{"formula": "Ru2Co3Ag", "sg": "P4/mmm", "xc": "r2SCAN-L", "magnetic moment [μB/atom]": 0.78}
{"formula": "Co2 Ir2 Rh1", "sg": "Cmcm, No. 63", "xc": "HSE", "remark": "doubtful: the cell isn't fully relaxed", "magnetic moment [μB/atom]": 1.03}
{"formula": "Ca1 O3 V1", "sg": "R3c, No. 161", "case": "in the unit cell of CaNbO3", "xc": "r²SCAN", "magnetic moment [μB/atom]": 0.20}
{"formula": "MnFeSi8", "sg": "Cmmm", "xc": "LDA+SOC", "magnetic moment [μB/atom]": 0.03}
{"formula": "Li1 Lu2 O6 Ru1", "sg": "P2_1/c, No. 14", "case": "-2.4% axial strain in the [010] direction", "xc": "HSE", "magnetic moment [μB/atom]": 0.30}
{"formula": "Co2 Sn1 Y1", "sg": "Fm-3m, No. 225", "xc": "HSE", "magnetic moment [μB/atom]": 0.83}
{"formula": "Nb2 O8 Ti1 V1", "sg": "Immm, No. 71", "xc": "HSE", "magnetic moment [μB/atom]": 0.25}
{"formula": "Co2FeAl", "sg": "Fm-3m", "case": "-1% biaxial strain in the (001) plane", "measured": "unstrained Co2FeAl (Fm-3m): saturation moment per atom 1.35 μB (polycrystal, 4.2 K, SQUID magnetometry)", "xc": "r²SCAN", "magnetic moment [μB/atom]": 1.25}